Calculated properties

rhombohedral indium monoselenide | PBE+D3(BJ) | ΔEf -0.48 eV per atom; vs measured: formation enthalpy = -118 kJ/mol (rhombohedral, 298 K)
γ-MgH2 [Pbcn], started as Pca21 | DFT (LDA) (remark: doubtful: it includes the strain energy of another functional's geometry) | ΔEf -0.31 eV per atom; vs measured: MgH2 (phase not stated): formation enthalpy = -76.1 kJ/mol (mean of calorimetric and van't Hoff values, calorimetry and van't Hoff)
ScZn2CrO5 [P6_3/mmc, No. 194] | PBE+U | ΔEf -2.44 eV per atom
ZrOSe [F-43m] | MACE-MPA-0 (machine-learned potential) | ΔEf -1.47 eV per atom
WCrSiN [Pmm2, No. 25] | DFT (LDA) | ΔEf -0.39 eV per atom
CuMn7C2 [P4/mmm] | DFT-r2SCAN (remark: doubtful: it includes the strain energy of another functional's geometry) | ΔEf 0.31 eV per atom
Ni3Ag2Cu7 [P-4m2, No. 115] | PET-OMat-S (machine-learned potential) | ΔEf 0.09 eV per atom
BeTe3 [P-42_1m, No. 113] | DFT-PBEsol | ΔEf 0.21 eV per atom
Hf4SiN3 [P6_3/mmc, No. 194] | PET-OMat-S (machine-learned potential) | ΔEf -1.48 eV per atom
GeHf5N8 [F-43m, No. 216] | MACE-MPA-0 (machine-learned potential) | ΔEf -1.41 eV per atom
Nb2Si2Ge3C [Fmm2, No. 42] | DFT-PBE | ΔEf 0.27 eV per atom
alpha-quartz germanium dioxide [P3_121, No. 152] | DFT-PBE (remark: doubtful: it includes the strain energy of another functional's geometry) | ΔEf -1.60 eV per atom; vs measured: formation enthalpy = -550 kJ/mol (298 K, thermochemical tables)